Calculated properties

Within DFT (PBEsol), WTiO5 in Pmc21 (+0.75% uniaxial strain parallel to [100]) is found to have a lattice constant a of 3.406 Å, a lattice constant b of 11.63 Å, a lattice constant c of 5.632 Å, a density of 4.639 g/cm³, a mean distance to the nearest neighbour of 1.791 Å and a shortest distance from O to its first shell of neighbours of 1.722 Å.
Ge2N2O in Cmc21 (+1% uniaxial strain along [010]) was studied in DFT (PBEsol), where its lattice constant a equals 9.322 Å, its lattice constant b equals 5.841 Å, its lattice constant c equals 5.123 Å, its density equals 4.507 g/cm³, its mean distance to the nearest neighbour equals 1.790 Å and its shortest distance from Ge to its first shell of neighbours equals 1.766 Å. In the lab, Ge2N2O (Cmc21) shows a = 9.312, b = 5.755, c = 5.105 Å (time-of-flight neutron diffraction, on the paper's own axes).